First-principles data

| crystal | symmetry | system | theory | remark | result | observed |
|---|---|---|---|---|---|---|
| NbAu intermetallic | Pmma | with the lattice vectors of NbPt | PBEsol | - | density of electronic states g(E) within roughly 0.2 eV on either side of the Fermi level 0.694 states/eV per atom | - |
| AgAuBr4 | C2/c | - | SevenNet-0+D3(BJ) (machine-learned potential) | - | E<sub>f</sub> -0.43 eV/atom | - |
| ZrNbCr<sub>4</sub> intermetallic | F-43m | - | HSE06 | - | E<sub>f</sub> 0.71 eV/atom | - |
| HfNbCAl | P6<sub>3</sub>mc | - | MACE-MPA-0 (machine-learned potential) | - | B<sub>0</sub> 154 GPa | - |
| CaMgAsCl | R-3m | 1.5 GPa | rVV10 | - | mean atomic volume 23.8 A^3/atom | - |
| magnesium calcium sulfide (MgCa<sub>2</sub>S<sub>3</sub>) | Immm | - | LDA | - | E<sub>f</sub> -2.08 eV/atom | - |
| Ba<sub>2</sub>MnZn<sub>2</sub>Sb<sub>2</sub>O<sub>2</sub> | I4/mmm | - | PBEsol | - | B<sub>0</sub> 61 GPa | - |
| Sn<sub>6</sub>STe<sub>5</sub> | P-3m1 | 4 GPa | PET-OMat-S (machine-learned potential) | - | lowest optical-branch frequency at the BZ center (negative for an imaginary mode) 35.65 cm^-1 | - |
| ordered In<sub>0.75</sub>Ga<sub>0.25</sub>P<sub>0.25</sub>As<sub>0.75</sub> | R3m | - | MS1 | - | mean atomic volume 26.7 A^3/atom | - |
| cadmium gallium oxide (CdGa<sub>2</sub>O<sub>4</sub>) | P-42m | - | r2SCAN | - | mean atomic volume 14.1 A^3/atom | - |
| ordered SrS<sub>0.2</sub>Se<sub>0.8</sub> | I4/mmm | 1 GPa | r2SCAN | - | ε<sub>s</sub> 10.3 | - |
| Ru<sub>2</sub>NiAl<sub>3</sub> intermetallic | P4/mmm | - | optB88-vdW | - | E<sub>f</sub> -0.68 eV/atom | - |
| ReFePt | P3m1 | - | PET-OMat-S (machine-learned potential) | not the ground state | lowest optical-branch frequency at the BZ center (negative for an imaginary mode) 72.77 cm^-1 | - |
| Sr3CaSe8 | P2 | +2.4% uniaxial strain along [001], other dimensions held | TPSSh | - | calculated E<sub>g</sub> 1.37 eV | - |
| cesium calcium cadmium sulfide (Cs<sub>2</sub>CaCd<sub>2</sub>S<sub>4</sub>) | C2/m | - | AM05 | - | calculated E<sub>g</sub> 2.03 eV | - |
| Mn<sub>4</sub>Co<sub>3</sub>Ni intermetallic | P4/mmm | - | LDA (VWN) | - | magnetic moment 2.07 μ_B/atom | - |
| strontium scandium oxide (Sr<sub>3</sub>Sc<sub>2</sub>O<sub>6</sub>) | I4/mmm | biaxially strained by +2.4% in the (001) plane | M06-SX | - | calculated E<sub>g</sub> 4.15 eV | - |
| LaPt2Zn3 | P6/mmm | - | PBEsol | without LO-TO splitting | ω<sub>max</sub>(Γ) 230 cm^-1 | - |
| magnesium oxide (MgO<sub>2</sub>) | Pa-3 | - | LDA | - | ε<sub>s</sub> 6.3 | - |
| zinc-blende BP | F-43m | - | PET-OMAD-S (machine-learned potential) | - | E<sub>f</sub> -0.44 eV/atom | formation enthalpy -115.5 kJ/mol (298 K, fluorine combustion calorimetry) |
| Mg<sub>4</sub>O<sub>3</sub>F<sub>2</sub> | C2/m | - | HSE06 | - | calculated E<sub>g</sub>^dir 6.320 eV | - |
| cesium lithium manganese telluride (CsLiMnTe<sub>2</sub>) | I-4m2 | biaxially strained by -0.8% in the (001) plane | r2SCAN | not the ground state | largest local spin magnetic moment μ<sub>spin</sub> 4.547 μ_B; strain energy 0.574 meV atom⁻¹; direction-averaged in-plane stress σ<sub>ip</sub> (positive for tension) -0.350 GPa | - |
| ScRh2PtB | P4/mmm | - | r²SCAN+SOC | - | mean atomic volume 14.0 A^3/atom | - |
| potassium platinum sulfide (K<sub>2</sub>PtS<sub>2</sub>) | Cmc2<sub>1</sub> | - | LDA | - | hole effective mass (harmonic mean over directions) 1.667 m₀ | - |
| SrGaP | P3m1 | - | r2SCAN | - | E<sub>f</sub> -0.81 eV/atom | - |
| yttrium platinum silicide (YPt<sub>2</sub>Si<sub>2</sub>) | I4/mmm | - | HISS | - | calculated E<sub>g</sub> 0.00 eV | YPt2Si2 (P4/nmm): band gap 0 eV (a metal, no gap) |
| Rb2SbF5 | Cmcm | - | r2SCAN | - | E<sub>f</sub> -2.83 eV/atom | - |
| copper arsenide (Cu<sub>2</sub>As) | Fm-3m | - | PBEsol | doubtful: two programs disagree under PBEsol | mean coefficient of linear thermal expansion at T = 300 K 15.89 ppm/°C; Grüneisen parameter at 300 K 2.030 | - |
| Heusler FeCo<sub>2</sub>Ge | - | - | HSE06 | - | magnetic moment 1.50 μ_B/atom | saturation moment per atom 1.48 μB (Heusler) |
| LuAgZn<sub>2</sub> intermetallic | R-3m | with the lattice vectors of LaAgZn<sub>2</sub> | r²SCAN+SOC | - | calculated E<sub>g</sub> 0.00 eV | - |
| GaB<sub>7</sub>N<sub>8</sub> | P3m1 | - | PET-MAD-S 1.6 (machine-learned potential) | - | energy of mixing ΔE<sub>mix</sub> (reference states: GaN and BN, both in space group P63mc) 167.4 meV atom⁻¹ | - |
| scandium gallium nitride (Sc<sub>5</sub>GaN<sub>6</sub>) | P2/m | - | HSE06 | - | E<sub>f</sub> -1.73 eV/atom | - |